Calculated properties

DFT (PBEsol) run on CsSbZn [F4̄3m] (remark: doubtful: the cell is unstable against strain in DFT) finished: stiffness matrix element C11 = 68.50 GPa, stiffness matrix element C12 = 5.81 GPa, stiffness matrix element C44 = -20.71 GPa
SCAN run on MgSn₃ [Pm3̄m] finished: mean atomic volume = 25.2 Å³/atom
hybrid DFT (HSE06) run on MoV [Cmm2], in the NbMo lattice finished: theoretical energy gap = 0.00 eV
r2SCAN-L run on half-Heusler MgPtSb, biaxial ε∥ = -0.5%, (110) plane finished: density of states within about 0.2 eV of the Fermi energy = 0.418 states/eV per atom, average Fermi velocity = 7.890 10⁵ m/s, energy relative to the unstrained structure = 0.516 meV per atom, average in-plane stress (σxx + σyy)/2 (tensile > 0) = -0.739 GPa
hybrid DFT (HSE06) run on Al2Se5 [I4/m], +0.5% biaxial strain in the (001) plane finished: theoretical lowest direct band-gap energy E_dir = 2.543 eV
LAK run on Ge₃Pb [P4̄m2] finished: density of states within about 0.2 eV of the Fermi energy = 0.092 states/eV per atom
DFT (PBEsol) run on LiBaSF [P4/nmm] finished: min. optical phonon freq. at Γ (imag. as negative) = 81.54 cm-1, relative permittivity εr (electronic contribution, averaged over directions) = 3.964, mean long-wavelength refractive index = 1.991, birefringence (ne − no) = -0.080
MACE-MPA-0 (machine-learned potential) run on Ga₃Ge₄Mn₄Zn [Amm2] finished: B0 = 89 GPa
DFT (PBEsol) run on Si₅Sn [Cmc2₁] finished: vt (polycrystal) = 3.495 km/s, elastic Debye temperature θD = 404.2 K
DFT (PBEsol) run on F₆FeTa [Fm3̄m], +2% [001] uniaxial strain finished: mean atomic volume = 16.4 Å³/atom
DFT (PBEsol) run on CoPb₂ [I4/mcm] finished: B0 = 89 GPa
DFT (PBEsol) run on TiP-type ZrAs [P63/mmc] finished: ab-plane electron-phonon resistivity at room temperature = 27.60 uOhm cm, e-ph resistivity at room temperature (I ∥ c) = 40.40 uOhm cm, electron-phonon interaction constant lambda = 0.214, mean free path le of conduction electrons at room temperature = 9.719 nm [measured: resistivity 393 μΩ cm (powder, 300 K, four-lead)]
PET-OMat-S (machine-learned potential) run on Ag₂SSnTe₂ [Cmc2₁] finished: polycrystalline shear modulus in the Voigt-Reuss-Hill approximation = 11.58 GPa, Young's modulus (Voigt–Reuss–Hill average) = 31.65 GPa, ν_VRH = 0.366, polycrystalline P-wave velocity = 3.140 km/s, vt (polycrystal) = 1.443 km/s, elastic Debye temperature θD = 154.2 K
SevenNet-0 (machine-learned potential) run on Al₃GaLa₂ [Pmm2] finished: mean atomic volume = 24.8 Å³/atom
DFT (PBEsol) run on SeTeZn₂ [Pmn2₁] (remark: doubtful) finished: relative permittivity εr (electronic contribution, averaged over directions) = 8.411, Tr(κL)/3 at room temperature = 10.26 W/m-K, Tr(κL)/3 at room temperature with zero isotopic mass variance = 10.62 W/m-K, mean long-wavelength refractive index = 2.900
r2SCAN+D4+SOC run on AgCuIn2SeSTe2 [P1] finished: enthalpy of formation = -0.44 eV/atom
DFT (r2SCAN) run on LiAgPb2Cl6 [R3] finished: cell length a = 7.089 angstrom, cell length c = 18.27 angstrom, ρ = 4.649 g/cm³, average nearest-neighbor distance ⟨dNN⟩ = 2.650 angstrom
PET-OMAD-S (machine-learned potential) run on Au2Al2SSe3 [C2] finished: mean atomic volume = 22.3 Å³/atom
DFT (r2SCAN) run on HfScTi₄ [P6̄] finished: enthalpy of formation = 0.04 eV/atom
hybrid DFT (HSE06) run on F₆HfHg [Fm3̄m] finished: theoretical energy gap = 5.83 eV
DFT (PBEsol) run on NbS₄Sc [C2/m] (remark: doubtful: the gap is so narrow that the bands may be inverted) finished: average electron effective mass = 0.29 mₑ
DFT (r2SCAN) run on CdMgPb₄S₂Se₄ [Cm] finished: ρ = 6.661 g/cm³, average nearest-neighbor distance ⟨dNN⟩ = 2.648 angstrom, cell length a = 6.212 angstrom, cell parameter along the b axis = 17.29 angstrom, cell length c = 6.245 angstrom, lattice parameter β (conventional cell) = 90.01 degrees
GW (G0W0@r2SCAN) run on F₂HNa₃ [Immm], +1.6% strain along the [001] axis, no transverse cell relaxation finished: theoretical energy gap = 8.29 eV
DFT (r2SCAN) run on Mg₄SnZn [P4/mmm] finished: mean atomic volume = 24.0 Å³/atom
DFT (PBEsol) run on Zr4AgGa [I422] finished: stiffness matrix element C33 = 155.8 GPa, stiffness matrix element C44 = 32.45 GPa, direction-averaged Drude plasma frequency = 2.554 eV, unscreened plasma energy in the basal plane = 2.153 eV, c-axis Drude plasma frequency = 3.209 eV, product of resistivity and electron mean free path, averaged over directions = 18.77 10⁻¹⁶ Ω m²
DFT (r2SCAN) run on Br₃CsIn [Imm2], under biaxial strain of -4.5% in the (001) plane, other dimensions fixed finished: energy relative to the unstrained structure = 14.93 meV per atom, average in-plane stress (σxx + σyy)/2 (tensile > 0) = -1.379 GPa
PET-MAD-S 1.6 (machine-learned potential) run on IrMo₂Rh [P4/mmm] finished: mean atomic volume = 14.7 Å³/atom
PBEsol+U run on Pb2MnTeO6 [Fm-3m] (remark: not the ground state) finished: magnetization M = 0.50 μB/atom
PET-OMat-S (machine-learned potential) run on AgNiY₂ [Amm2], in the Y₂PtAg lattice finished: min. optical phonon freq. at Γ (imag. as negative) = 83.22 cm-1
evGW0@r2SCAN run on GeSiSn₂ [R3m], biaxial ε∥ = -1.5%, (0001) plane finished: theoretical lowest direct band-gap energy E_dir = 0.805 eV
PET-OMAD-S (machine-learned potential) run on Bi₆Ga₅In [P3m1], biaxial ε∥ = -2%, (0001) plane finished: min. optical phonon freq. at Γ (imag. as negative) = 16.90 cm-1
r2SCAN+SOC run on Ge₂Hf₆Ni [P6̄2m], -1% [0001] uniaxial strain finished: mean atomic volume = 18.8 Å³/atom